Calculations on T2-MgAl2C2 (space group P-3m1) with r2SCANh yield an optical permittivity ε_opt of 7.01, a frequency of the lowest Γ-point optical mode of 223 cm⁻¹ and a highest Γ-point phonon frequency including LO–TO splitting of 851 cm⁻¹.

Calculations on YCu2Si2 (space group I4/mmm) with DFT-r2SCAN yield a shear modulus of 80 GPa and a modulus of elasticity of 198 GPa.

With PBEsol, for the best-conducting or the mean polarisation, we obtain for AlCrZr12N16 (space group P4/mmm) (wavelength: 555, thickness: 200) a first plasmon energy E_p (best-conducting or mean polarisation) of 1.86 eV.

With DFT-r2SCAN, we obtain for Cu3Au3Nb2Se8 (space group R3m) a volume of 25 Å³/atom.

Calculations on anatase (TiO2) (temperature: 300) with r2SCAN+U yield a maximum directional κ_L at 300 K from the r2SCAN+U phonon Boltzmann transport equation of 13.89 W/mK, an average lattice thermal conductivity of the isotopically pure crystal at 300 K (BTE, r2SCAN+U) of 11.67 W/mK, a 4-phonon to total scattering rate ratio τ_4ph⁻¹/τ_tot⁻¹ for heat-carrying modes (phonon BTE, r2SCAN+U, 300 K) of 10.4 %, a r2SCAN+U BTE phonon MFP at 50% thermal conductivity accumulation at 300 K of 26.3 nm, an a-axis lattice thermal conductivity κ_lat at 300 K (r2SCAN+U, phonon BTE) of 13.89 W/mK and a lattice thermal conductivity along the b axis at 300 K (BTE, r2SCAN+U) of 13.89 W/mK. In experiments on TiO2 (I41/amd), the thermal conductivity is 13.9 W/(m K) (film, 345 nm, in the basal plane, 295 K, beam-offset time-domain thermoreflectance).

With a thermal average over PBEsol's bands (fitted to HSE06's), we obtain for BaBi2O6 (space group P-31m) a conduction-band conductivity mass m*_σ based on HSE06 band energies of 0.483 m0.

Calculations on the (310) NbO-type WN surface with DFT-r2SCAN yield a specific surface energy of 2.6 J m⁻².

Calculations on La2Pd2O5 (space group P42/m) with DFT-r2SCAN yield a formation enthalpy of -2.4 eV/atom.

Calculations on Cu3Au3Nb2Te8 (space group R3m) (temperature: 300) with derived from AMSET without the carriers' screening of phonons (r2SCAN's bands fitted to HSE06's, with spin-orbit coupling), and from the phonons' Boltzmann equation (r2SCAN) yield a peak p-type ZT at 600 K with the lattice thermal conductivity scaled from 300 K of 1.15.

With r2SCAN+rVV10, we obtain for the (110) ordered Hf0.5Ti2.5Te surface (space group P-4m2) a specific surface energy of 1.4 J m⁻².

Calculations on the (01-13) surface of Ni2Cr2Ge2O9 (space group P-3c1) with r2SCAN+U yield a specific surface energy of 1.5 J m⁻².

With DFT-r2SCAN, we obtain for Cr3Co2CP (space group Fd-3m) a calculated density of 7.16 g cm⁻³, a ΔE vs. competing phases of 57 meV atom⁻¹, a crystal binding energy relative to isolated atoms of 4.60 eV/atom and a N(E_F) of 0.29 per eV per atom.

With r2SCANh, of the electrons alone, at long wavelengths, we obtain for NdNbO4 (space group I41/amd) a birefringence Δn of 0.153 and a RI of 1.895.

Calculations on the (001) FePtSb6 surface (space group C2/m) (without spin polarization) with DFT-r2SCAN yield a specific surface energy of 0.9 J m⁻².

With DFT-r2SCAN, we obtain for SrCaMgPd2 (space group Pnma) a r2SCAN resistivity of a square wire of width 8 nm at 300 K of 36.9 μΩ-cm.

Calculations on monoclinic LaTaO4 with DFT-r2SCAN yield a formation enthalpy of -3.5 eV/atom.

Calculations on Rb3Au7 (space group Cmmm) with DFT-r2SCAN yield a calculated density of 9.85 g cm⁻³, a ΔE vs. competing phases of -24 meV atom⁻¹, a crystal binding energy relative to isolated atoms of 2.93 eV/atom and a N(E_F) of 0.21 per eV per atom.

With r2SCAN+rVV10, we obtain for RuO2 (space group I4/m) a shear modulus of 34 GPa and a modulus of elasticity of 93 GPa.

Calculations on LiGaTi2O6 (space group P-31m) with DD-r2SCANH with spin-orbit coupling yield a calculated E_gap of 4.2 eV.

With DFT-r2SCAN, we obtain for Ta3Pd2Se (space group P4/nmm) a volume of 18 Å³/atom.

Calculations on Be2Mn3O8 (space group R-3m) with r2SCAN+U yield a calculated density of 4.54 g cm⁻³ and a ΔE vs. competing phases of 127 meV atom⁻¹.

With AMSET without the carriers' screening of phonons (r2SCAN's bands fitted to HSE06's, with spin-orbit coupling), we obtain for In4TeSe2 (space group Pnnm) (temperature: 600, bands: hse06, carriers: electrons, doping: 19) an AMSET-predicted Seebeck coefficient α at 600 K for 10¹⁹ cm⁻³ electron doping of -184 μV K⁻¹, a (S²σ)_max (n-type, T = 600 K, AMSET) of 5.6 μW/(cm K²), a maximum n-type power factor along the best axis at 600 K (AMSET) of 6.0 μW/(cm K²), a best-to-worst-axis S²σ ratio at 600 K from AMSET, at the electron concentration that maximizes the best-axis S²σ of 1.3 and a maximum n-type thermoelectric figure of merit at 600 K for an assumed κ_L of 0.27.

Calculations on the (001) VMo3N surface (space group P4/nmm) with DFT-r2SCAN yield a work function of 3.7 eV.

Calculations on NiAlSi (space group F-43m) (spin-orbit: if heavy) with r2SCAN with the coupling to phonons yield a linear specific heat coefficient γ_el (r2SCAN, incl. any SOC correction) of 3.18 mJ/(mol K²).